Simulation summary

## rhombohedral SnPbSeTe (space group R3m)
rVV10 results
lattice constant a: 4.484 Å
lattice constant c: 22.49 Å

## monoclinic In3GaAl2N6 (space group Cm), magnesium atom occupying an aluminum lattice site (site 2 of 2), substituted fraction x = 1/6
DFT (PBEsol) results
lattice constant a: 12.32 Å
lattice constant b: 3.322 Å
lattice constant c: 7.970 Å
mean distance from the doped site to its 4 nearest neighbours: 2.097 Å
change in volume per atom: 1.157 %

## tetragonal Sr2HfRuO6 (space group I4/m)
DFT (PBEsol) results
lattice constant a: 5.616 Å
lattice constant c: 8.038 Å

## cubic Rb2SbCl6 (space group Fm-3m)
DFT (r2SCAN) results
lattice constant a: 10.21 Å
density: 3.154 g/cm³
mean distance to the nearest neighbour: 2.761 Å
shortest distance between two atoms: 2.519 Å
observed: a = 10.14 Å (293 K, diffraction)

## monoclinic Al3V3N8 (space group Pm)
DFT (PBEsol) results
lattice constant a: 7.570 Å
lattice constant b: 3.156 Å
lattice constant c: 7.896 Å

## rhombohedral BiSbSe2Te (space group R3m)
PBE+D3(BJ) results
lattice constant a: 4.171 Å
lattice constant c: 28.75 Å
density: 7.085 g/cm³
mean distance to the nearest neighbour: 2.907 Å
mean spacing of the layers: 9.585 Å
observed: a = 4.16, c = 29.41 Å (powder XRD of crushed crystals)

## rhombohedral ordered Sc0.8In0.2N (space group R-3m), oxygen atom occupying a nitrogen lattice site (site 2 of 3), x_O = 20%
DFT (r2SCAN) results
lattice constant a: 3.211 Å
lattice constant c: 39.11 Å
mean distance from the doped site to its 6 nearest neighbours: 2.290 Å
change in volume per atom: -0.627 %

## TiB (space group Pnma)
DFT (r2SCAN) results
lattice constant a: 6.104 Å
lattice constant b: 3.047 Å
lattice constant c: 4.556 Å
observed: a = 6.14, c = 4.57 Å (polycrystal, Debye-Scherrer X-ray powder diffraction, on the paper's own axes)